Pt3Ag (Pm-3m): calculated and measured properties

Lattice constant a. In the lab it is 3.9 Å (AuCu3 I type (L1_2)), 3.89 Å (L1_2) and 3.88 Å (γ, L1_2 (AuCu3 type), composition approximate). Calculations give 3.918 Å with DFT-LDA.

Volume. In the lab it is 14.83 Å³/atom (diffraction). Calculations give 17.07 Å³/atom with BLYP, 15.67 Å³/atom with r2SCAN meta-GGA, 15.04 Å³/atom with DFT-LDA and 15.89 Å³/atom with MACE-MPA-0 (machine-learned potential).